Task: estimate the PBE+D3(BJ) result for the (10-10) face of wurtzite zinc telluride (7.4 Å thick film).
Answer: E_vac − E_CBM 3.03 eV
In experiments on ZnTe (F-43m), the electron affinity is 3.5 eV (300 K).

Task: estimate the DFT-PBE result for the (11-20) face of hexagonal delafossite copper scandium oxide (4.8 Å thick film).
Answer: calculated min. direct gap 2.056 eV
Experiment gives bulk CuScO2 (3-layer polytype, R-3m) an optical gap of 3.88 eV (powder, UV-vis absorption spectra).

Q: What does DFT-PBEsol give for a neutral B-on-Al antisite (site 2 of 2) in AlBN2 [P3m1] (under -2% of biaxial strain in the (0001) plane (on the ordered crystal's own axes), 32-atom cell)?
A: The average outward movement of the atoms coordinating the defect site is -0.186 angstrom and the largest displacement magnitude among host-lattice atoms is 0.261 angstrom.

Q: What does MACE-MPA-0 (machine-learned potential) give for Mg₃Hg₃Se₄S₂ [Cm]?
A: The formation energy from the elements is -0.74 eV atom⁻¹.

Q: What does DFT-r2SCAN give for the (100) face of Bi₅GaIn₄ [I-4m2] (7.2 Å thick film) (remark: doubtful: it includes the strain energy of another functional's geometry)?
A: The surface energy per unit area is 0.35 J m-2.

Q: What does DFT-PBE give for Mg₄SiGe [R-3m]?
A: The formation energy from the elements is -0.21 eV atom⁻¹.

Q: What does DFT-r2SCAN give for the (10-10) face of NiAs-type chromium monoantimonide (10.4 Å thick film) (remark: doubtful: a reported test of magnetic order or of stability may not show what is said of it)?
A: The net magnetic moment μ is 1.54 μB/atom.

Q: What does DFT-PBEsol give for the (110) face of TaNbC₂ [P4/mmm] (9.0 Å thick film) (remark: doubtful: it includes the strain energy of another functional's geometry)?
A: The surface energy per unit area is 1.87 J m-2.